Computed values

Crystal & Symmetry & Theory & Atomic volume [Å³ per atom] & experiment \\
\hline
Mg6CoGe2H6 & Immm & DFT (r2SCAN) & 12.8 & - \\
NaGeAs & R3m & r2SCAN+rVV10 & 23.1 & - \\
NaMo3S3 & No. 74 & r2SCAN+rVV10 & 20.7 & - \\
RbIn4P2 & No. 139 & DFT-PBEsol & 30.9 & - \\
celestine (SrSO4) & Pnma & r2SCAN+rVV10 & 12.6 & volume 12.78 Å³/atom (diffraction) \\
Y2Bi4O9 & No. 21 & hybrid DFT (HSE06) & 16.4 & - \\
Ce6LuGa & Fm-3m & DFT-PBEsol & 24.3 & - \\
ThRhP & I41md & DFT (r2SCAN) & 19.9 & - \\
ordered BiI2.5Cl0.5 & No. 8 & r2SCAN+rVV10 & 41.8 & - \\
Tc2BH & No. 164 & DFT (r2SCAN) & 9.3 & - \\
Mg5Hg4Sb & P4/mmm & DFT-PBEsol & 21.0 & - \\
Ti2Ge2AsTe & No. 99 & DFT (r2SCAN) & 17.9 & - \\
BiInS3 & No. 160 & optB86b-vdW & 26.2 & - \\
Ba2NbO3N & Imm2 & DFT (r2SCAN) & 16.6 & - \\
ordered Ge0.8Si0.2 & No. 88 & r2SCAN+rVV10 & 22.0 & - \\
KAl(CN2)2 & No. 122 & DFT (r2SCAN) & 15.7 & - \\
Mg3Al2Si6O18 & No. 66 & DFT (r2SCAN) & 13.2 & - \\
CaGeAsBr3 & No. 156 & r2SCAN+rVV10 & 29.5 & - \\
RbK2LuV2O8 & No. 164 & DFT (r2SCAN) & 16.2 & - \\
Rb2NbO3F & No. 107 & DFT (r2SCAN) & 16.6 & - \\
NaPb2NdS4 & No. 123 & r2SCAN+rVV10 & 24.7 & - \\
Y2Re2I & No. 194 & r2SCAN+rVV10 & 26.0 & - \\
ThZr(CN2)N2 & No. 6 & DFT (r2SCAN) & 17.0 & - \\
Li2CuAl & No. 166 & r2SCAN+rVV10 & 13.7 & - \\